Computed values

rev-vdW-DF2 gives monoclinic AlSc2BN4 (space group Cm) (remark: doubtful: it includes the strain energy of another functional's geometry) an E_form of -1.35 eV/atom.

HSE06@PBE predicts that RbCl (space group Pm-3m) (-1% biaxial strain in the (110) plane) has a calculated minimum direct energy gap of 6.561 eV. Experiment gives unstrained RbCl (NaCl type, Fm-3m) a band gap of 8.2 eV.

revPBE+D3(BJ) predicts that LiF2H (space group R-3m) has an E_form of -2.29 eV/atom. In experiments on it, the formation enthalpy is -2.4416 eV/atom (298 K).

PBE0@PBE predicts that tetragonal SnZrSr2O6 (space group P4/mmm) (at 9 GPa) has a calculated minimum direct energy gap of 5.731 eV.

DFT (PBEsol) gives B8 FeO (space group P63/mmc) a density of states within about 0.2 eV of the Fermi energy of 0.810 states/eV per atom, an average band velocity magnitude at EF of 1.804 10⁵ m/s and a largest local magnetic moment (spin contribution) of 3.301 μB. In experiments on FeO (Fm-3m), the ordered moment is 4.03 μB (for Fe, for the composition Fe₀.₉₉O, at 8 K, by neutron diffraction, on a powder).

DFT (PBE) gives MgRuP2 (space group R3m) an E_form of -0.12 eV/atom.

r2SCAN meta-GGA gives HfZrGe2O8 (space group Pm) a calculated energy gap of 4.45 eV.

r2SCAN meta-GGA gives hexagonal FeCu (space group P-6m2) (-1% biaxial strain in the (10-10) plane) a density of states within about 0.2 eV of the Fermi energy of 0.560 states/eV per atom, an average band velocity magnitude at EF of 4.620 10⁵ m/s, a near-EF spin polarization of -49.36 %, a largest local magnetic moment (spin contribution) of 2.827 μB, a strain energy per atom of 2.169 meV/atom and a ⟨σ∥⟩ (tension positive) of -2.700 GPa. Measurements on unstrained Fe0.5Cu0.5 (alloy, Fm-3m) find an ordered moment of 2.35 μB (for Fe, low-temperature saturation magnetization).

DFT (PBE) gives trigonal ZnPb2Se3 (space group P-3m1) an elastic tensor component C11 of 59.32 GPa, an elastic tensor component C12 of 55.67 GPa, an elastic tensor component C13 of 40.52 GPa, an elastic tensor component C33 of 82.86 GPa and an elastic tensor component C44 of 18.25 GPa.

PBE+D4 predicts that rhombohedral Cu2Br3 (space group R-3c) has a total magnetic moment per atom of 0.16 Bohr magnetons per atom.

r2SCAN meta-GGA predicts that hexagonal AuScGe (space group P6_3mc) (at 15 GPa) has a dilatation ΔV/V of -10.12 %.

r2SCAN meta-GGA gives a 2D slab of InI3 an E_vac − E_VBM of 6.69 eV.

GW (G0W0 from PBE) gives TlCl (space group Cmcm) a calculated energy gap of 3.50 eV. When TlCl (Pm-3m) is measured, the band gap is 3.22 eV (indirect).

vdW-DF2 predicts that hexagonal CuAl (space group P-6m2) (+2.4% biaxial strain in the (0001) plane) (remark: without LO-TO splitting) has a maximum zone-center phonon frequency (no LO-TO splitting) of 275 cm⁻¹.

DFT (PBE) gives tetragonal Co2BaAs2 (space group I4/mmm) (+4.5% biaxial strain in the (001) plane, other dimensions held) a density of states within about 0.2 eV of the Fermi energy of 0.674 states/eV per atom, a near-EF spin polarization of 30.53 % and a largest local magnetic moment (spin contribution) of 0.547 μB.

r2SCAN+rVV10 gives NbWS3Te (space group P3m1) (+3% biaxial strain in the (0001) plane) a density of states within about 0.2 eV of the Fermi energy of 0.695 states/eV per atom.

rev-vdW-DF2 predicts that trigonal Ge2Ga2Te5 (space group P-3m1) has a lattice parameter along the a axis of 4.130 Å, a unit cell dimension c of 16.41 Å, a mass density of 6.320 g/cm^3 and a mean NN distance of 2.842 Å.

DFT (PBEsol) predicts that Co4NiSi10 (space group I4/m) (-1.5% biaxial strain in the (001) plane) has a lattice parameter along the a axis of 8.281 Å, a unit cell dimension c of 5.429 Å, a mass density of 5.132 g/cm^3, a mean NN distance of 2.290 Å, a minimum first-shell coordination distance d_min of Ni of 2.316 Å and a largest Ni–ligand distance in the first coordination shell of 2.316 Å.

DFT (PBE) predicts that monoclinic Zn3Cd3S5Se (space group Cm) has a mh* (harmonic average over directions) of 0.352 m_0.

r2SCAN meta-GGA gives a 2D slab of MoVO5 (+2% uniaxial strain in its plane, at right angles to a shortest lattice vector, other dimensions held) a calculated energy gap of 0.52 eV.

HSE06 hybrid DFT gives a 2D slab of WSeTe (+3% biaxial strain in its plane) a calculated energy gap of 1.38 eV.

r2SCAN meta-GGA predicts that a 2D slab of PtSSe (remark: doubtful) has an electron affinity of 4.86 eV.

DFT (PBEsol) gives CaCu5-type Ni5La (-1% biaxial strain in the (0001) plane) a calculated energy gap of 0.00 eV. Experiment gives unstrained Ni5La (Haucke compound, P6/mmm) a band gap of 0 eV (a metal, no gap).

HSE06 hybrid DFT predicts that monoclinic Sc2YLaO6 (space group Pm) has a calculated minimum direct energy gap of 4.913 eV.

PBE+D4 predicts that tetragonal In4P2AsSb (space group P-4m2) (at 8 GPa) (remark: without LO-TO splitting) has a maximum zone-center phonon frequency (no LO-TO splitting) of 347 cm⁻¹.

RPBE predicts that monoclinic SnGe2SiO8 (space group P2/m) has a CBM effective mass of 0.26 m_0.

rev-vdW-DF2 predicts that Hf2ZrNbO8 (space group P-4m2) (-0.5% biaxial strain in the (110) plane) (remark: doubtful) has a density of states within about 0.4 eV of the Fermi energy of 0.260 states/eV per atom.

DFT (PBEsol) gives pyrochlore Hf2Lu2O7 (remark: doubtful) a mh* (harmonic average over directions) of 0.760 m_0.

DFT (PBE) gives cubic SnKF3 (space group Pm-3m) (remark: doubtful) a CBM effective mass of 0.39 m_0.

DFT (PBE) gives tetragonal Ti3Hf2N5 (space group I4/mmm) (+3.6% uniaxial strain along [001]) a volume per atom of 10.8 Å³/atom.

DFT (PBE) predicts that orthorhombic Te2Ta2S9 (space group Fdd2) has a calculated minimum direct energy gap of 0.973 eV.

DFT (PBE) gives trigonal Zn3Hg3Mg2S8 (space group P3m1) (+1% biaxial strain in the (0001) plane) a calculated minimum direct energy gap of 0.454 eV.